Relaxed structures from a DFT study of N on S's site in CdS (P63mc)

They can include metastable forms and reference structures, such as a clean host or a free molecule. Learned potentials proposed many of the starting structures, and made any amorphous part.

A periodic cell (Cd24NS23, charge +3, atomic moments summing to 1.3 μB), relaxed in r2SCAN+rVV10 with forces of up to 0.27 eV/Å left:
48
Lattice="8.2872 0 -6.7361 -4.1436 7.1769 -6.7361 4.1436 7.1769 6.7361" pbc="T T T"
Cd 1.605 8.08 -9.953
S 6.187 8.461 -7.664
S 4.078 4.778 -7.575
S 2.128 8.345 -7.572
Cd 6.106 6.069 -6.886
Cd 0.073 9.564 -6.777
Cd 4.086 2.43 -6.68
Cd 2.029 5.955 -6.693
Cd 8.258 9.545 -6.712
Cd 4.16 9.554 -6.689
N 9.236 3.207 -4.459
S 6.112 6.065 -4.331
S 0.163 9.485 -4.251
S 6.176 13.116 -4.303
S 4.086 2.434 -4.157
S 2.045 5.964 -4.164
S -2.201 6.095 -4.186
S 4.164 9.582 -4.188
S 8.264 9.571 -4.181
Cd -0.101 4.877 -3.452
Cd 4.124 4.819 -3.361
Cd -1.969 8.468 -3.425
Cd 4.128 11.947 -3.356
Cd 8.208 11.99 -3.355
Cd 1.99 1.287 -3.255
Cd 2.188 8.317 -3.315
Cd 6.202 8.408 -3.303
Cd 0.405 11.709 -3.213
Cd 7.813 4.849 -3.143
Cd 10.355 8.993 -3.032
S -0.126 4.802 -0.889
S 4.201 4.784 -0.821
S 8.246 4.782 -0.772
S 2.061 8.383 -0.773
S 6.215 8.381 -0.8
S -0.029 11.951 -0.804
S 4.104 11.979 -0.829
S 2.096 1.209 -0.732
S 10.42 8.478 -0.612
Cd 2.035 5.933 -0.493
Cd 10.345 6.014 -0.098
Cd 4.146 9.59 -0.02
Cd 2.047 13.142 0.032
Cd 0.122 2.491 0.052
Cd 6.193 6.044 0.087
S 1.813 4.537 2.202
S 4.125 9.625 2.524
S 6.219 6.084 2.597

A periodic cell (Cd24NS23, charge +2, atomic moments summing to 0.6 μB), relaxed in r2SCAN+rVV10:
48
Lattice="8.2872 0 -6.7361 -4.1436 7.1769 -6.7361 4.1436 7.1769 6.7361" pbc="T T T"
Cd 4.204 4.74 -10.024
S 2.169 8.377 -7.982
S 4.176 4.802 -7.519
S 6.298 8.407 -7.522
Cd 2.092 6.1 -6.866
Cd 4.104 9.467 -6.852
Cd 0.227 9.554 -6.896
Cd -2.056 5.945 -6.697
Cd 6.24 5.983 -6.733
Cd 8.362 9.568 -6.569
Cd 6.151 12.806 -6.591
N 6.985 1.637 -5.977
S 2.105 6.102 -4.308
S 0.096 9.633 -4.326
S 4.158 9.618 -4.329
S 4.05 2.513 -4.15
S -2.052 5.961 -4.165
S 6.177 6.03 -4.213
S 6.234 13.009 -4.116
S 8.378 9.502 -4.04
Cd 6.122 1.142 -3.861
Cd 0.123 4.842 -3.426
Cd 2.16 8.443 -3.369
Cd 6.163 8.454 -3.395
Cd 2.109 1.162 -3.311
Cd 4.094 4.899 -3.312
Cd 0.064 11.937 -3.285
Cd 4.113 11.916 -3.279
Cd 8.314 5.427 -3.202
Cd -1.473 8.139 -3.18
Cd 10.488 8.458 -3.097
S 0.093 4.949 -0.854
S 6.101 8.335 -0.859
S 2.233 1.152 -0.78
S 8.195 4.729 -0.848
S 4.133 4.804 -0.798
S 2.081 8.435 -0.842
S 0.015 11.933 -0.767
S 4.172 11.952 -0.762
S 10.141 8.239 -0.443
Cd 0.386 2.623 -0.175
Cd 6.181 5.988 0.076
Cd 2.163 6.102 0.072
Cd 4.112 9.583 0.107
Cd 7.95 9.678 0.101
S 6.242 5.98 2.587
S 2.2 6.09 2.625
S 4.191 9.593 2.657
